{"compound": "tetragonal K2HgSnTe4", "space_group": "I-42m, tetragonal", "method": "r²SCAN+rVV10", "average volume per atom [Å³ per atom]": 33.8}
{"compound": "monoclinic CsInS2", "space_group": "C2/c, monoclinic", "method": "r²SCAN+rVV10", "average volume per atom [Å³ per atom]": 33.4}
{"compound": "tetragonal MgNb2Si2", "space_group": "P4/mbm, tetragonal", "method": "r2SCAN meta-GGA", "average volume per atom [Å³ per atom]": 16.0}
{"compound": "hexagonal Li3P", "space_group": "P63/mmc, hexagonal", "experiment": "volume 14.63 Å³/atom (167 K, diffraction)", "method": "DFT-LDA", "average volume per atom [Å³ per atom]": 13.7}
{"compound": "hexagonal K2ZrF6", "space_group": "P-62m, hexagonal", "experiment": "K2ZrF6 (Cmcm): volume 14.46 Å³/atom (diffraction)", "method": "r²SCAN+rVV10", "average volume per atom [Å³ per atom]": 13.5}
{"compound": "hexagonal KNaSn", "space_group": "P63/mmc, hexagonal", "method": "DFT (PBEsol)", "average volume per atom [Å³ per atom]": 31.1}
{"compound": "cubic RbKCl2", "space_group": "Fm-3m, cubic", "method": "r²SCAN+rVV10", "average volume per atom [Å³ per atom]": 27.8}
{"compound": "tetragonal LuAg4", "space_group": "I4/m, tetragonal", "experiment": "volume 18.50 Å³/atom (diffraction)", "method": "r2SCAN meta-GGA", "average volume per atom [Å³ per atom]": 18.6}
{"compound": "orthorhombic Bi2ZnO3Cl2", "space_group": "Pnma, orthorhombic", "method": "r²SCAN+D4", "average volume per atom [Å³ per atom]": 19.4}
{"compound": "orthorhombic La2Rh5B4", "space_group": "Fmmm, orthorhombic", "experiment": "volume 14.17 Å³/atom (diffraction)", "method": "r2SCAN meta-GGA", "average volume per atom [Å³ per atom]": 14.3}
{"compound": "monoclinic VSbO4", "space_group": "Cc, monoclinic", "method": "r2SCAN meta-GGA", "average volume per atom [Å³ per atom]": 12.5}
{"compound": "Ti2NbIn", "space_group": "Fm-3m", "method": "DFT (PBEsol)", "average volume per atom [Å³ per atom]": 17.4}